Simulation summary

| Crystal | Space group | Case | Functional | Remark | Result | experimental value |
|---|---|---|---|---|---|---|
| MoRuSi | Pnma, no. 62 | - | HSE06 | - | calculated band gap 0.00 eV | - |
| AlB2 | P6/mmm, no. 191 | - | PET-MAD-S 1.6 (machine-learned potential) | - | formation energy -0.04 eV/atom | formation enthalpy -67 kJ/mol, or -0.231 eV/atom (hexagonal) |
| Ni2Pd2Si | Cmmm, no. 65 | 1/1 SL | r2SCAN | - | cell volume per atom 13.3 Å³/atom | - |
| Te2As2S | - | sheet, two layers, parallel, Te over As | rVV10 | - | conduction band minimum below the vacuum level 4.36 eV | - |
| InGa3PNAs2 | Pm, no. 6 | 2/2 SL | PBEsol | - | cell volume per atom 19.9 Å³/atom | - |
| LaYNi2Au | Amm2 | 1 + 1 superlattice | r2SCAN | - | near-Fermi-level density of states (DOS, window half-width ≈ 0.4 eV) 0.722 states/eV per atom | - |
| ordered LaPd2SbAs0.5P0.5 | P21/m, no. 11 | 2/2 SL | OFR2 | doubtful: it includes the strain energy of another functional's geometry | formation energy -0.99 eV/atom | - |
| Pt4CuAuIn2 | P4/mmm, no. 123 | 1/1 SL | SevenNet-l3i5 (machine-learned potential) | - | modulus of rigidity (Hill average) 37.10 GPa; Young's modulus E in the Hill approximation 103.7 GPa; Poisson's ratio ν_H in the Hill approximation 0.397; v_L (polycrystal) 3.697 km/s; aggregate shear-wave velocity V_S 1.526 km/s; θ_D from elastic constants 201.7 K | - |
| Hf2GaB | R3m | - | PBEsol | - | near-Fermi-level density of states (DOS, window half-width ≈ 0.4 eV) 0.780 states/eV per atom | - |
| CaCuSb | F-43m, no. 216 | - | r²SCAN+D4 | - | cell volume per atom 22.7 Å³/atom | CaCuSb (P63/mmc): volume 23.29 Å³/atom (diffraction) |
| LaAuInGa2 | Imm2, no. 44 | - | r²SCAN+SOC | - | near-Fermi-level density of states (DOS, window half-width ≈ 0.4 eV) 0.288 states/eV per atom | - |
| NaAgCdSeS | P3m1, no. 156 | 1/1 SL | r2SCAN | - | formation energy -0.72 eV/atom | - |
| NbMnNi2 | I4/mmm | - | PBEsol | - | formation energy -0.18 eV/atom | - |
| In2SeSH2 | P1 | 1 + 1 superlattice | HSE06+D3 | - | calculated band gap 2.42 eV | - |
| VCoIrSi3 | R3m | 1 + 1 superlattice | SevenNet-0 (machine-learned potential) | doubtful: it relaxed to a cell whose proportions differ from the given one's by over 8% | C11 227.7 GPa; C12 174.9 GPa; C13 89.79 GPa; C33 116.3 GPa; C44 -145.1 GPa; maximum zone-centre vibrational frequency of the computational cell 413.1 1/cm | - |
| Sb2SSe2 | - | sheet, two layers, parallel, Se over S | LDA | - | ionization potential 5.29 eV | - |
| ReWTe4 | P-6m2, no. 187 | 1/1 SL | r²SCAN+rVV10 | - | crystallographic density D_x 9.368 g/cm^3; avg. NN distance r_NN 2.713 Å; lattice parameter a 3.594 Å; lattice parameter c 13.95 Å; mean separation ⟨d⟩ between tungsten and its 6 closest neighbors 2.736 Å; mean separation ⟨d⟩ between rhenium and its 6 closest neighbors 2.690 Å | - |
| Mn2Ga2Se5 | - | nanosheet, two monolayers stacked with a 180° twist, selenium above deeper-lying selenium | r2SCAN | - | calculated band gap 0.00 eV | - |
| VSnO4 | Cmmm | 1 + 1 superlattice | LAK | - | maximum spin magnetic moment on a single atom 1.030 Bohr magnetons | - |
| ZrCl2Br2 | P2/c, no. 13 | - | r²SCAN+D3(BJ) | - | cell volume per atom 30.4 Å³/atom | - |
| orthorhombic SrCuO2 | - | - | RPA@r²SCAN | - | formation energy -1.90 eV/atom | - |
| ordered SrNiCuSi0.5Ge0.5 | P3m1, no. 156 | 1/1 SL | PBEsol | - | cell volume per atom 18.9 Å³/atom | - |
| ordered Ta0.5Nb0.5SeS | Cm, no. 8 | 1/1 SL | r²SCAN+D3(BJ) | - | near-Fermi-level density of states (DOS, window half-width ≈ 0.4 eV) 0.488 states/eV per atom | - |
| Ru3AsP | P-3m1, no. 164 | 2/2 SL | PET-OMAD-S (machine-learned potential) | - | formation energy -0.27 eV/atom | - |